Calculated properties

Calculations on the (100) surface of MgIrP in Pnma (12.7 Å film) with LDA yield a workfunction of 4.46 eV.

With r2SCAN+rVV10, we obtain for a neutral nitrogen vacancy in SrNi2Si2N in I4/mmm, tetragonal (30-atom cell) an average DOS within approximately ±0.4 eV of the Fermi level of 0.425 states/eV per atom.

Calculations on CuBiS2 (copper bismuth sulfide) in Fdd2, orthorhombic with HSE06 yield an average volume per atom of 22.3 Å3/atom. Experimentally, CuBiS2 (Pnma) has a volume of 21.81 Å³/atom (diffraction).

With optB88-vdW, we obtain for Mg9CdAu6 in P-6 (close pair) an average DOS within approximately ±0.4 eV of the Fermi level of 0.304 states/eV per atom.

With HISS, we obtain for an antimony-for-silicon substitution (site 1 of 2) in y-yttrium disilicate (1 in 8) a computed largest gap near EF of 2.903 eV, a computed gap between the highest occupied and lowest unoccupied levels of 2.646 eV, a total spin magnetic moment of the cell of 1 μ_B and a largest local spin magnetic moment μ_spin of 0.165 μ_B.

Calculations on the (110) surface of BaZnIn4 in Cmcm (4.5 Å film) with HSE06 yield an average DOS within approximately ±0.2 eV of the Fermi level of 0.433 states/eV per atom.

With PBEsol, we obtain for the (010) surface of SrWGaO5 (strontium tungsten gallium oxide) in C2/c, monoclinic (9.1 Å film) a surface energy per unit area of 0.59 J/m².

With PBEsol, we obtain for the (110) surface of Cu-Al compound CuAl4 in I4/mmm, tetragonal (6.0 Å film) a surface energy per unit area of 1.22 J/m².

Calculations on a (110)-oriented Zr4CN surface in I4_1md, tetragonal (5.4 Å film) with HSE06 yield a computed energy gap of 0.00 eV.

Calculations on the (100) surface of Mo-Ag compound Mo5Ag in P2/m, monoclinic (5.3 Å film) with PBEsol yield a workfunction of 4.20 eV.

Calculations on the (10-10) surface of Sc3MnAl3Si2 (scandium manganese aluminum silicide) in P-62m, hexagonal (5.7 Å film) with PBEsol+DMFT (remark: not the ground state) yield a largest local d moment surviving at long times in the paramagnet of 2.296 μ_B and a max. d-shell μ_inst of 2.778 μ_B.

Calculations on the (010) surface of NbCo2B2 (niobium cobalt boride) in Cmc2_1, orthorhombic (9.5 Å film) with r²SCAN yield a workfunction of 4.42 eV.

With SOGGA, we obtain for a carbon-for-nitrogen substitution (next to 2 Hf, 3 Sc and 1 Zr) in Sc4Hf3ZrN8 (scandium hafnium zirconium nitride) in R-3m, rhombohedral (1 in 16) an average DOS within approximately ±0.4 eV of the Fermi level of 0.213 states/eV per atom.

With PET-OMat-S (machine-learned potential), we obtain for an antimony-for-phosphorus substitution (site 6 of 7) in In5Al3P7As in R3m, rhombohedral (1 in 28) a substitution energy of 0.88 eV.

With WC, we obtain for the (010) surface of BeZnTe2 (beryllium zinc telluride) in Cm, monoclinic (10.3 Å film) a computed energy gap of 1.73 eV.

Calculations on the Nb-Mn-Co-Ga compound NbMnCoGa in F-43m, cubic with MACE-MPA-0 (machine-learned potential) yield a polycrystalline P-wave velocity of 5.789 km/s, a polycrystalline transverse sound velocity of 3.117 km/s and a Debye characteristic temperature from elastic data of 435.2 K.

With PET-MAD-S 1.6+D3(BJ) (machine-learned potential), we obtain for LaCuSTe in P21/c an average volume per atom of 23.2 Å3/atom. Measurements on it find a volume of 23.46 Å³/atom (153 K, diffraction).

With AM05, we obtain for a germanium-for-silicon substitution in wurtz-stannite Ag2CdSiS4 (1 in 4) a computed largest gap near EF of 0.978 eV and a computed gap between the highest occupied and lowest unoccupied levels of 0.978 eV. Experimentally, undoped Ag2CdSiS4 (Pmn21) has a band gap of 2.56 eV (powder, diffuse reflectance).

Calculations on GeSi3C in R-3m, rhombohedral with PET-OMat-S (machine-learned potential) (remark: without LO-TO splitting) yield a highest-frequency Γ mode without LO–TO splitting of 858 cm⁻¹.

Calculations on a slab cut parallel to the (101) plane of Sr-Ni-Sn compound SrNi4Sn2 (about 8 Å thick, with Pd for the outermost Ni) with HSE06 yield a computed energy gap of 0.00 eV.

With PBEsol, we obtain for the Yb-Pd-Pt compound Yb2Pd5Pt in I4/mmm, tetragonal an enthalpy of formation of -0.66 eV atom⁻¹.

Calculations on VGaO3 (vanadium gallium oxide) in Cmcm, orthorhombic with MACE-MPA-0 (machine-learned potential) (remark: not the ground state) yield a frequency of the lowest Γ-point optical mode (negative values denote imaginary frequencies) of 63.30 cm⁻¹.

With r²SCAN, we obtain for the (110) surface of Sc-Hf-In compound Sc2HfIn3 in P4/mmm, tetragonal (6.7 Å film) a computed energy gap of 0.00 eV.

With r²SCAN, we obtain for WAlO4 in Pmmm an average volume per atom of 10.2 Å3/atom. In experiments on WAlO4 (C2/m), the volume is 9.78 Å³/atom (diffraction).